First-principles data

Ga3H3P4 (space group Cmc21, no. 36) | HSEsol (remark: without LO-TO splitting) | highest phonon wavenumber at q = 0 (without LO–TO splitting) 2433 cm-1
AsCuGeTe (space group R3m, no. 160) | the Boltzmann equation for a metal (r²SCAN, scaled by Ziman's formula, with PBEsol's spin-orbit correction) | phonon contribution to the resistivity at 77 K from Ziman's formula with the r2SCAN functional and any spin-orbit coupling (SOC) correction 9.74 uOhm cm
AlCoO3 (space group R3c, no. 161) | r²SCAN+U | calculated density 5.22 g/cc | signed distance to the hull of all other phases (positive above) 24 meV/atom
nickel diselenite (NiSe2O5) (space group Pbcn, no. 60), temperature: 300 | Boltzmann equation in PET-OMat, on a structure that the potential relaxed and DFT didn't | fractional contribution of the wave-like channel to κ_ph at T = 300 K from the BTE using a machine-learning potential (MLP) 13.24 % | MLIP-BTE ratio of four-phonon to total scattering for heat-conducting modes at T = 300 K 8.2 % | phonon mean free path at 50% cumulative lattice thermal conductivity at 300 K (BTE, machine-learning potential) 21.0 nm | κ_L along a at 300 K (MLIP, BTE) 2.86 W/m-K | b-axis lattice thermal conductivity at 300 K (machine-learned interatomic potential, phonon BTE) 2.27 W/m-K | lattice thermal conductivity along [001] at 300 K obtained by solving the BTE with MLIP force constants 2.59 W/m-K
Ag3Cu5O4 (space group C2/m) | r²SCAN+U | net magnetization 0.00 μB per atom
MoSb3Ti (space group P-4c2, no. 116), (113) face | DFT (r2SCAN) | E_surf 0.90 J/m2
Al3Ga3Os5Ru4Si9 (space group P-1, no. 2), temperature: 300 | DFT (r2SCAN) | four-phonon contribution to the total scattering rate of heat-carrying phonons at 300 K (BTE, r2SCAN) 6.7 % | κ-weighted median phonon MFP (r2SCAN, BTE, 300 K) 70.2 nm
GePaRu (space group Cmcm, no. 63) | DFT (r2SCAN) | shear modulus 61 GPa | E 164 GPa
Fe15Si9Ti4V4 (space group F-43m, no. 216) | DFT (r2SCAN) | calculated density 6.74 g/cc | signed distance to the hull of all other phases (positive above) 74 meV/atom | E_coh 5.05 eV/atom | DOS at E_F 0.33 per eV per atom
Al6Ca2Cu3Zn8 (space group P-1, no. 2) | DFT (r2SCAN) | calculated density 5.33 g/cc | E_coh 2.86 eV/atom | DOS at E_F 0.199 per eV per atom
Al6HfZr (space group I4mm, no. 107) | DFT-PBEsol | cell volume per atom 16.9 Å³ per atom
PrIr2Si2 (space group I4/mmm) | DFT (r2SCAN) | cell volume per atom 17.3 Å³ per atom
Be6Ni (space group R-3, no. 148), spin-orbit: if heavy | linear response in r²SCAN | electron-phonon mass enhancement parameter λ 0.54
NaNbTe2 (space group P63/mmc) | DFT (r2SCAN) | cell volume per atom 25.5 Å³ per atom
silica (SiO2) (space group C2, no. 5), (20-3) face | DFT (r2SCAN) | E_surf 1.72 J/m2 [measured: SiO2 (amorphous): mean surface energy = 0.26 J/m² (296 K, total surface energy, anhydrous, heat of solution)]
CoBe8Ga (space group R-3m) | DFT (r2SCAN) | calculated density 3.82 g/cc | signed distance to the hull of all other phases (positive above) 98 meV/atom | E_coh 3.81 eV/atom | DOS at E_F 0.25 per eV per atom
As2Ba4Pd (space group R-3m, no. 166) | r²SCAN+rVV10 | net magnetization 0.00 μB per atom
Hg2Nb2O7 (space group Fd-3m) | r²SCAN with the gap of HSE06, with independent particles | thin-film extinction coefficient (k) at λ = 248 nm 1.18 | 248 nm refractive index (RI) of the film 3.55
Cd4Se3Te (space group Pmm2, no. 25) | r²SCAN+rVV10 | lattice thermal conductivity along the a axis at 300 K from the Boltzmann transport equation with r2SCAN 3.89 W/m-K | r2SCAN lattice thermal conductivity κ_L in the b direction at 300 K from the phonon Boltzmann equation 3.48 W/m-K | lattice contribution to the c-axis thermal conductivity at 300 K from Boltzmann transport theory at the r2SCAN level 3.91 W/m-K | κ-weighted median phonon MFP (r2SCAN, BTE, 300 K) 99.0 nm | direction-averaged phonon thermal conductivity of the isotopically pure crystal at 300 K from the Boltzmann transport equation with r2SCAN 3.80 W/m-K | four-phonon contribution to the total scattering rate of heat-carrying phonons at 300 K (BTE, r2SCAN) 31.0 %
KCu3S2 (space group R-3m) | DD-r²SCANH with spin-orbit coupling | DD-r2SCANH minimum direct gap minus fundamental gap 0.00 eV
NO20SbW5 (space group Cm, no. 8) | r²SCAN+U | formation enthalpy -1.84 eV/atom
rhombohedral aluminum carbide | DFT (r2SCAN) | cell volume per atom 11.4 Å³ per atom [measured: volume = 11.42 Å³/atom (diffraction)]
H2PdRb6 (space group C2/m, no. 12) | r²SCAN+rVV10, from the Fermi surface | average plasma frequency 2.06 eV
Cs3Mg3O16VW3 (space group R3c, no. 161) | r²SCAN+U | net magnetization 0.00 μB per atom
Mg2O8W3 (space group Cm, no. 8) | hybrid DFT (HSE06) | calculated direct gap E_g^dir 2.21 eV | calculated band gap with SOC 2.10 eV
KNbS2 (space group R3m, no. 160) | r²SCAN+rVV10 | net magnetization 0.00 μB per atom
yttrium oxysulfide (Y2O2S) (space group Immm, no. 71) | hybrid DFT (HSE06) | cell volume per atom 19.2 Å³ per atom
cubic germanium telluride | HSE06 with spin-orbit coupling where it matters, averaged at 300 K | HSE06 mean hole effective mass m_h* 0.04 m0 [measured: GeTe (R3m): hole mass = 0.3 m_e (2e+20 carriers per cm³, density-of-states)]
InO3Ra (space group Pm-3m, no. 221) | DFT (r2SCAN) | compression modulus 115 GPa
Bi2Ni2O7 (space group R-3m) | r²SCAN+U | cell volume per atom 11.6 Å³ per atom
TlBi3Te2I6 (space group P-1), (10-1) surface | r²SCAN+rVV10 | E_surf 0.17 J/m2
BiC4F3O12Rb4SSr3 (space group Pmm2, no. 25) | rev-vdW-DF2 | cell volume per atom 17.4 Å³ per atom